Within PET-OMat-S (machine-learned potential), Co substituting for Rh in RhCu2 (P-3m1) (1 in 9) is found to have an energy of substitution of 0.1 eV. Within PET-OMat-S (machine-learned potential), AlZn2CaSi (No. 44) is found to have a bulk modulus B of 64 GPa. The (110) face of ZnCr4V5 (No. 123) (film 4.1 angstroms in thickness) was studied in HISS, where its density of states N(E) averaged over approximately EF ± 0.2 eV equals 0.762 states/eV per atom. The (110) face of ZnCN2 (No. 122) (film 12.4 angstroms in thickness) was studied in r2SCAN+D3(BJ), where its calculated minimum vertical band gap equals 3.884 eV. Within HSE, the (10-10) surface of IrAl2 (P-62m) (6.1 Å film) is found to have a work function Φ of 4.7 eV. A neutral O vacancy in SrB2MnO6 (R-3) (40-atom cell) was studied in GW (G0W0@HSE06), where its calculated largest spacing between adjacent energy levels near the Fermi level equals 4.023 eV and its calculated gap between the highest occupied and lowest unoccupied levels equals 4.023 eV. Within PBEsol+DMFT, FeMgRb2H6 (No. 164) is found to have a largest screened d-shell local moment in the paramagnetic phase of 0.037 μB and a largest instantaneous d-shell magnetic moment of 1.241 μB. The (10-11) face of hexagonal close-packed Al (film 15.3 angstroms in thickness) was studied in HSEsol, where its work function Φ equals 4.3 eV. Experimentally, Al (Fm-3m) has a work function of 4.2 eV (average value). Within PBEsol+DMFT, NbB2 (No. 194) is found to have a largest screened d-shell local moment in the paramagnetic phase of 0.000 μB, a largest instantaneous d-shell magnetic moment of 1.678 μB and a quasiparticle mass renormalization of 1.061. Within HSEsol, the (110) face of Pt2ScY (No. 225) (film 7.1 angstroms in thickness) is found to have a work function Φ of 3.6 eV. An Al_Hg center (site 3 of 4) in Hg4MgTe5 (No. 8) (1 of 12 replaced) was studied in r2SCAN+SOC (remark: doubtful: it includes the strain energy of another functional's geometry), where its energy of substitution equals -0.2 eV. A Se_S center (next to 2 Mg and 2 Zn) in Zn3MgS4 (No. 25) (1 of 16 replaced) was studied in HSE, where its calculated largest spacing between adjacent energy levels near the Fermi level equals 3.460 eV and its calculated gap between the highest occupied and lowest unoccupied levels equals 3.460 eV. When Zn0.75Mg0.25S (alloy, P63mc) is measured, the band gap is 3.95 eV (film, 300 K, optical transmission). The (110) face of CuAg4 (No. 47) (film 9.1 angstroms in thickness) was studied in SevenNet-l3i5 (machine-learned potential), where its specific surface energy equals 0.7 J m⁻². Within r2SCAN+D4, a neutral Ga-on-P antisite (site 2 of 5) in Ga8P5As3 (R3m) (48-atom cell, from the pure elements) (remark: doubtful: it includes the strain energy of another functional's geometry) is found to have a formation energy of 2.8 eV. Within GGA-PBEsol, GaAl3Ba2Se8 (No. 6) is found to have a formation energy per atom of -1.2 eV atom⁻¹. Within r2SCAN+rVV10, an In_Co center in CaF2-type CoSi2 (1 of 16 replaced) is found to have a density of states N(E) averaged over approximately EF ± 0.4 eV of 0.287 states/eV per atom. The (100) face of AlNi7 (No. 139) (film 8.7 angstroms in thickness) was studied in HSE (remark: doubtful: the cells may be in different spin or electronic states, so their differences needn't come from the stated change), where its density of states N(E) averaged over approximately EF ± 0.2 eV equals 0.207 states/eV per atom, its spin polarization P close to the Fermi level equals 28.34 % and its largest on-site spin moment equals 1.068 μB. A Hf_Zr center in InNiRuZr (No. 216) (1 of 8 replaced) was studied in r²SCAN, where its a-axis length equals 6.377 Å, its ⟨dNN⟩ (dopant site, 8-fold coordination) equals 2.745 Å and its change in cell volume per atom equals -0.193 %. Within HSEsol, the (010) face of Zn2HgTe3 (No. 9) (film 13.2 angstroms in thickness) is found to have a calculated minimum vertical band gap of 1.778 eV. Ga substituting for In (site 1 of 6) in In6AlP6As (R3m) (1 in 18) was studied in HSE, where its calculated largest spacing between adjacent energy levels near the Fermi level equals 1.225 eV and its calculated gap between the highest occupied and lowest unoccupied levels equals 1.225 eV. Within GGA-PBEsol, the (010) face of ZnRb2AsH (No. 11) (film 8.4 angstroms in thickness) is found to have a calculated Eg of 1.1 eV. A film with its surfaces parallel to the (100) planes of Ni4Co4Mn (thickness ≈ 11 Å, indices referred to the ordered cell, Pd substituted for the outermost Ni) was studied in HSE, where its calculated Eg equals 0.0 eV. AgNaTe2O7 (No. 74) was studied in DFT-LDA, where its density of states N(E) averaged over approximately EF ± 0.4 eV equals 0.222 states/eV per atom. The (100) face of Be2CaN2 (No. 140) (film 8.3 angstroms in thickness) was studied in r2SCAN+D4, where its calculated Eg equals 2.4 eV. PtS2Cl2 (No. 12) was studied in DFT-LDA (remark: doubtful: it includes the strain energy of another functional's geometry), where its formation energy per atom equals -0.6 eV atom⁻¹. Within r²SCAN, the (100) face of BiPdCa (No. 62) (film 14.8 angstroms in thickness) is found to have a specific surface energy of 0.9 J m⁻². A neutral V_Ir center in Ir3Ru3W2 (No. 187) (24-atom cell, chemical potentials of the pure elements) was studied in DFT-LDA (remark: doubtful: it includes the strain energy of another functional's geometry), where its formation energy equals 4.1 eV. The (100) face of Mn3Sr2As2O2 (No. 139) (film 3.9 angstroms in thickness) was studied in r²SCAN (remark: doubtful), where its density of states N(E) averaged over approximately EF ± 0.2 eV equals 0.307 states/eV per atom. The (10-11) face of Cu8Ag (No. 148) (film 7.6 angstroms in thickness) was studied in MS-B86bl, where its density of states N(E) averaged over approximately EF ± 0.2 eV equals 0.344 states/eV per atom. Within DFT-LDA, an Y_In center in 3R-InCuO2 (1 of 7 replaced) (remark: doubtful: it includes the strain energy of another functional's geometry) is found to have an energy of substitution of -4.8 eV. The (10-11) face of Nd2O2S (No. 164) (film 9.0 angstroms in thickness) was studied in GGA-PBEsol, where its magnetization M equals 1.2 μB per atom. Within GAM, Au2RbAsS4 (No. 23) is found to have an average electron effective mass of 0.51 m0.